LaFe2Si2 (I4/mmm): theory against experiment

Lattice constant c: calculated: GGA-PBE 9.921 Å; GGA-PBEsol 9.786 Å | experiment: 10.14 Å (X-ray diffraction)
Lattice constant a: calculated: GGA-PBEsol 4.009 Å; GGA-PBE 4.055 Å | experiment: 4.042 Å (X-ray diffraction); 4.059 Å (powder X-ray diffraction)